GGA-PBE gives Sn5Ge (Cm) a volume per atom of 35.0 Å³ per atom.
PET-OMat-S (machine-learned potential) predicts that hcp hafnium metal has a volume per atom of 22.4 Å³ per atom. In the lab, it shows a volume of 22.38 Å³/atom (diffraction).
PET-OMat-S (machine-learned potential) predicts that SnGe2O6 (C2) (+2.4% biaxial strain in the (001) plane) has a volume per atom of 16.2 Å³ per atom.
MS2 predicts that HoAs (holmium monoarsenide) (Fm-3m) (remark: doubtful: the cell isn't fully relaxed) has a volume per atom of 23.6 Å³ per atom. Measurements on HoAs (Fm-3m) find a volume of 24.00 Å³/atom (diffraction).
GGA-PBE predicts that In2GaAlO6 (P-6m2) has a volume per atom of 11.6 Å³ per atom.
r²SCAN predicts that ordered Sc0.75Al0.25N (P2_1/m) has a volume per atom of 10.7 Å³ per atom.
GFN1-xTB (tight binding) gives ordered In0.5Ga0.5N (Pna2_1) a volume per atom of 14.9 Å³ per atom.
PET-OMat-S (machine-learned potential) predicts that PbSi3C2Ge2 (Cmm2) (at 5 GPa) has a volume per atom of 16.5 Å³ per atom.
GGA-PBE predicts that AuPdSn2 (P-3m1) has a volume per atom of 22.0 Å³ per atom.
optB88-vdW predicts that WNbS2Se2 (P-6m2) has a volume per atom of 20.7 Å³ per atom.
PET-OMat-S (machine-learned potential) gives GeSi2O6 (C2) (+1% [001] uniaxial strain) a volume per atom of 13.7 Å³ per atom.
PET-OMat-S (machine-learned potential) gives Zn5S2Se2Te (R3m) a volume per atom of 23.4 Å³ per atom.